## Te<sub>4</sub>Y<sub>3</sub> (R-3m, no. 166)
r2SCAN+rVV10 results
magnetic moment per atom: 0.0 μ_B/atom

## (100) Al<sub>2</sub>HgP<sub>4</sub>Sn surface (I-4, no. 82)
r2SCAN meta-GGA results
surface formation energy: 0.8 J/m²

## CdAl2S4 (Pc)
r2SCAN meta-GGA results
percentage of the positive CTE contribution offset by negative-Grüneisen modes at 300 K (r2SCAN): 0.00 %
mean linear thermal expansion coefficient at 300 K within the full quasi-harmonic approximation (r2SCAN): 7.8 10⁻⁶/K

## zinc-blende BN
HISS results
calculated HISS band gap: 6.65 eV
calculated HISS minimum direct gap minus fundamental gap: 4.93 eV
expt.: band gap = 6.4 eV (zincblende, 300 K, indirect)

## ilmenite-type O<sub>3</sub>SbTl (R-3, no. 148)
HSE06+D3 results
formation energy from the elements: -1.3 eV per atom

## La<sub>2</sub>NdTe<sub>3</sub> (P-62m, no. 189)
r2SCAN meta-GGA results
shear elastic modulus: 32 GPa
Young modulus: 80 GPa

## Al<sub>2</sub>Au<sub>2</sub>Ba<sub>2</sub>O<sub>5</sub>Sr (I2<sub>1</sub>2<sub>1</sub>2<sub>1</sub>, no. 24), temperature: 300
Boltzmann equation in r2SCAN results
isotropic average of the lattice thermal conductivity tensor at 300 K (Boltzmann transport, r2SCAN meta-GGA): 0.82 W/(m K)
κ<sub>lat</sub> along the lowest-conductivity axis (T = 300 K, BTE, r²SCAN): 0.78 W/(m K)
lattice thermal conductivity anisotropy ratio κ<sub>max</sub>/κ<sub>min</sub> at 300 K (BTE, r2SCAN): 1.10
mean relative phonon linewidth at 300 K (r2SCAN): 3.4 %
coherence fraction κ<sub>C</sub>/(κ<sub>P</sub> + κ<sub>C</sub>) at 300 K from r2SCAN BTE calculations: 35.00 %

## BCuS<sub>2</sub> (R3c, no. 161)
r2SCAN+rVV10 results
magnetic moment per atom: 0.0 μ_B/atom

## Al<sub>2</sub>BeC<sub>2</sub> (R3m, no. 160)
r2SCAN meta-GGA results
magnetic moment per atom: 0.0 μ_B/atom

## CoFe<sub>3</sub>Np<sub>2</sub> (P6<sub>3</sub>/mmc, no. 194)
r2SCAN meta-GGA results
magnetic moment per atom: 0.0 μ_B/atom

## Zn2PdPt2O8 (C2/m)
r2SCAN meta-GGA results
formation energy from the elements: -0.8 eV per atom

## F<sub>3</sub>P (P2<sub>1</sub>3, no. 198)
r2SCAN meta-GGA results
crystallographic density D<sub>x</sub>: 1.87 g/cc
signed distance to the hull of all other phases (positive above): 31 meV/atom
atomization energy per atom: 3.99 eV per atom

## N<sub>8</sub>NbZr<sub>7</sub> (Fm-3m, no. 225)
r2SCAN meta-GGA results
average volume per atom: 12 Å³/atom

## Lu<sub>2</sub>O<sub>7</sub>Pb<sub>4</sub> (Iba2, no. 45)
r2SCANh results
calculated band gap E<sub>g</sub>: 3.5 eV

## GaHfNi (P-62m, no. 189)
r2SCAN meta-GGA results
shear elastic modulus: 93 GPa
Young modulus: 234 GPa

## (20-23) ordered Hf<sub>0.5</sub>Ti<sub>0.5</sub>N surface (P6<sub>3</sub>/mmc, no. 194)
r2SCAN meta-GGA results
surface formation energy: 2.1 J/m²

## AgGaTe<sub>4</sub>Zn<sub>2</sub> (I-42m, no. 121), temperature: 900, bands: hse06, carriers: electrons, doping: 19
r2SCAN's bands fitted to HSE06's (with spin-orbit coupling) results
band-gap energy of the bands employed, from HSE06 with spin-orbit coupling (SOC): 1.48 eV

## ScHfSiAs (R3m)
r2SCAN meta-GGA results
shear elastic modulus: 58 GPa
Young modulus: 147 GPa

## InNaTe<sub>2</sub> (I-42d, no. 122)
r2SCAN meta-GGA results
average volume per atom: 38 Å³/atom
expt.: InNaTe2 (I4/mcm): volume = 31.53 Å³/atom (diffraction)

## LiSnZn (F-43m, no. 216)
r2SCAN meta-GGA results
lowest plasma energy ħω_p over all polarisations: 6.90 eV
intermediate principal plasma energy normalized to the largest: 1
α<sub>sol</sub> (flat surface): 29 %
visible light transmittance of a film 10 nm thick: 79 %
localised surface plasmon Q factor (−ε<sub>1</sub>/ε<sub>2</sub>) for 633 nm light: 2.89
reflectance at 633 nm: 81 %

## NdPrTe<sub>2</sub> (R-3m, no. 166)
the free ion's multiplets results
μ<sub>eff</sub> (free f ion, 300 K): 3.6 Bohr magnetons

## LiNiO<sub>4</sub>Sb (Pmc2<sub>1</sub>, no. 26)
r2SCAN+U results
average volume per atom: 11 Å³/atom

## B<sub>3</sub>BiN<sub>3</sub>Sb (P3, no. 143)
rev-vdW-DF2 results
magnetic moment per atom: 0.0 μ_B/atom

## O<sub>4</sub>TeZr (C2/c, no. 15)
r2SCAN meta-GGA results
magnetic moment per atom: 0.0 μ_B/atom

## Be<sub>4</sub>GaNO<sub>4</sub> (Imm2, no. 44), temperature: 300, grain: 20
Boltzmann equation in r2SCAN results
isotropic average of the lattice thermal conductivity tensor at 300 K (Boltzmann transport, r2SCAN meta-GGA): 59.04 W/(m K)
κ<sub>lat</sub> along the lowest-conductivity axis (T = 300 K, BTE, r²SCAN): 18.56 W/(m K)
lattice thermal conductivity anisotropy ratio κ<sub>max</sub>/κ<sub>min</sub> at 300 K (BTE, r2SCAN): 4.77
mean fractional phonon linewidth at T = 300 K from r²SCAN Boltzmann transport calculations: 0.55 %
coherence fraction κ<sub>C</sub>/(κ<sub>P</sub> + κ<sub>C</sub>) at 300 K from r2SCAN BTE calculations: 0.50 %
average lattice thermal conductivity at 300 K for a grain size of 20 nm (r2SCAN): 18.8 W/(m K)

## Hf<sub>6</sub>O (P-31c, no. 163)
r2SCAN meta-GGA results
average volume per atom: 19 Å³/atom

## Al<sub>2</sub>AsGeK (P-3m1, no. 164), temperature: 300
Boltzmann equation in PET-MAD, on a structure that the potential relaxed and DFT didn't results
mean phonon thermal conductivity κ<sub>ph</sub> at 300 K from the Peierls-Boltzmann equation with a learned interatomic potential: 5.54 W/(m K)
κ<sub>L</sub> along the highest-κ<sub>L</sub> direction (BTE, MLIP, 300 K): 7.22 W/(m K)
smallest eigenvalue of κ<sub>lat</sub> (ML potential, phonon BTE, T = 300 K): 2.19 W/(m K)
κ<sub>L</sub> anisotropy (max/min) at 300 K from the phonon BTE with an ML potential: 3.30
average isotopically pure lattice thermal conductivity at 300 K (BTE, machine-learning potential): 5.65 W/(m K)
mean relative phonon linewidth at 300 K (BTE, machine-learning potential): 1.47 %

## Ba<sub>4</sub>Ga<sub>4</sub>KMg<sub>4</sub>Na<sub>3</sub>Se<sub>16</sub> (I-4, no. 82)
r2SCAN meta-GGA results
formation energy from the elements: -1.5 eV per atom

## ordered Ta<sub>1.5</sub>Nb<sub>1.5</sub>Te<sub>4</sub> (P-6, no. 174)
optB88-vdW results
magnetic moment per atom: 0.0 μ_B/atom

## (100) O<sub>6</sub>PbTaTlZr surface (Aem2, no. 39)
r2SCAN meta-GGA results
surface formation energy: 0.9 J/m²

## BeF<sub>6</sub>Ge (R-3, no. 148)
r2SCAN meta-GGA results
magnetic moment per atom: 0.0 μ_B/atom

## N<sub>10</sub>Ta<sub>3</sub>V<sub>5</sub> (Cmcm, no. 63)
HSE06 hybrid DFT results
calculated band gap E<sub>g</sub>: 0.0 eV